Compound; Symmetry; Case; Theory; Remark; Result; measured
Ti2SiSbTe2; P-4m2; on the lattice of Ti2SiAsTe2; r²SCAN+D3(BJ); -; "avg. NN distance rNN 2.703 angstrom; average distance from the Sb site to its 8 nearest neighbors 2.635 angstrom"; -
C7H4BrNS; #4; at 4.5 GPa; r²SCAN+D3(BJ); -; effective mass of electrons 1.35 m₀; -
Ti5WMn4; #123; -; r2SCAN meta-GGA; -; formation enthalpy 0.0 eV atom⁻¹; -
MgAs4O8; #2; -; r2SCAN meta-GGA; -; formation enthalpy -1.4 eV atom⁻¹; -
ordered MoS0.25Se0.75Te; #8; at 4 GPa; PBE0@PBE; -; calculated lowest direct band-gap energy E_dir 2.041 eV; -
Cs2AgBiBr6; Fm-3m; +2.4% biaxial strain in the (001) plane, other dimensions held; DFT (PBEsol); without LO-TO splitting; highest Γ-point phonon frequency 162 cm-1; Cs2AgBiBr6 (Fm-3m): highest zone-centre phonon 177 cm⁻¹ (by Raman spectroscopy, on a single crystal)
CrPt9Ag2; #123; no spin; HSE03; -; calculated bandgap energy 0.0 eV; -
ordered Cd0.25Hg0.25Zn0.5Se0.125S0.875; #6; -; M06-SX; -; calculated lowest direct band-gap energy E_dir 1.847 eV; -
Kr; Fm-3m; at 4 GPa; rVV10; doubtful; hole eff. mass (directional harmonic avg.) 1.049 m₀; -
CoSnAl2; Cmcm; -; DFT (PBEsol); -; min. optical phonon freq. at Γ (imag. as negative) 77.19 cm-1; -
SrLaGa8; C2/m; +1% biaxial strain in the (001) plane; DFT (PBEsol); -; "near-Fermi-level density of states (DOS, window half-width ≈ 0.2 eV) 0.328 states/eV per atom; strain energy 1.251 meV/atom; mean in-plane stress (negative in compression) 0.815 GPa"; -
CdGaPTe; #160; -; PET-OMAD-S (machine-learned potential); without LO-TO splitting; highest Γ-point phonon frequency 307 cm-1; -